Compound, Symmetry, System, Functional, Result, experimental value
ordered Mg₀.₇₅Zn₀.₂₅O, Cmmm, -, DFT-PBE, lattice parameter a 6.036 Å; lattice constant b 8.542 Å; unit cell dimension c 3.023 Å; density 4.310 g/cm³; mean nearest-neighbour distance 2.123 Å; minimum Zn–neighbor distance d_min 2.159 Å, -
Y₂CdP₂Br₂, R3m, -, DFT-r2SCAN, lattice parameter a 8.246 Å; unit cell dimension c 20.99 Å; density 4.126 g/cm³; mean nearest-neighbour distance 2.668 Å; minimum first-shell distance around P 2.404 Å; maximum first-shell bond length around phosphorus 2.697 Å, -
Mo₂PtAg, Pmm2, uniaxially strained by -2% along [001], DFT-PBE, lattice parameter a 2.760 Å; lattice constant b 4.583 Å; unit cell dimension c 4.953 Å; density 13.12 g/cm³; mean nearest-neighbour distance 2.755 Å; minimum first-shell distance around Pt 2.760 Å, -
ordered In₀.₅Ga₀.₅P₀.₇₅As₀.₂₅, R3m, -, DFT-PBEsol, lattice parameter a 4.033 Å; unit cell dimension c 39.80 Å; density 4.771 g/cm³; mean nearest-neighbour distance 2.436 Å; minimum first-shell distance around As 2.437 Å; maximum first-shell bond length around arsenic 2.554 Å, -
ordered Ga₀.₅Al₀.₅N, P6̄m2, -, DFT-PBE, lattice parameter a 3.321 Å; unit cell dimension c 4.520 Å; density 4.798 g/cm³; mean nearest-neighbour distance 1.917 Å, -
Ti3O, P312, +2% biaxial strain in the (0001) plane, DFT-PBEsol, lattice parameter a 5.199 Å; unit cell dimension c 13.94 Å; density 4.873 g/cm³; mean nearest-neighbour distance 2.099 Å; minimum first-shell distance around Ti 2.097 Å; maximum first-shell bond length around titanium 2.105 Å, "unstrained Ti3O (P312): a = 5.142, c = 14.308 Å (cell quoted from ICSD entry 36055)"
ordered Sb₂Se₀.₅Te₂.₅, Cm, under 2 GPa, r²SCAN+D3(BJ), lattice parameter a 15.01 Å; lattice constant b 4.167 Å; unit cell dimension c 9.603 Å; density 6.681 g/cm³; mean nearest-neighbour distance 2.811 Å; minimum first-shell distance around Sb 2.630 Å, -
SnGeGaSb3Te8, Pm, -, PBE+D3(BJ), "lattice parameter a 7.252 Å; lattice constant b 4.161 Å; unit cell dimension c 13.64 Å; density 6.753 g/cm³; mean nearest-neighbour distance 2.920 Å; ∠(a, c) of the conventional cell 100.1 degrees", -
ZrNiSi₂, Pmn2₁, uniaxially strained by -1.5% along [001], DFT-PBE, lattice parameter a 3.890 Å; lattice constant b 5.747 Å; unit cell dimension c 5.150 Å; density 5.945 g/cm³; mean nearest-neighbour distance 2.465 Å; minimum first-shell distance around Ni 2.377 Å, -
Ca₂Mg₂OF₆, Pmmn, -1% biaxial strain parallel to (001), DFT-PBEsol, lattice parameter a 6.949 Å; lattice constant b 7.366 Å; unit cell dimension c 5.233 Å; density 3.208 g/cm³; mean nearest-neighbour distance 2.072 Å; minimum first-shell distance around O 1.988 Å, -
ordered Al₀.₇₅In₀.₂₅N, Cm, -, DFT-r2SCAN, "lattice parameter a 11.77 Å; lattice constant b 3.202 Å; unit cell dimension c 5.574 Å; density 4.501 g/cm³; mean nearest-neighbour distance 1.917 Å; ∠(a, c) of the conventional cell 117.8 degrees", -
Te₂Se₇, P1, under 2 GPa, DFT-PBEsol, lattice parameter a 6.611 Å; lattice constant b 6.640 Å; unit cell dimension c 6.674 Å; density 6.171 g/cm³; mean nearest-neighbour distance 2.529 Å; minimum first-shell distance around Se 2.488 Å, -